Computed values

* 4H-SnS₂ (P6₃mc): HSE06@PBE theoretical band gap 1.9 eV; vs measured: band gap 2.22 eV (4-layer polytype, optical absorption)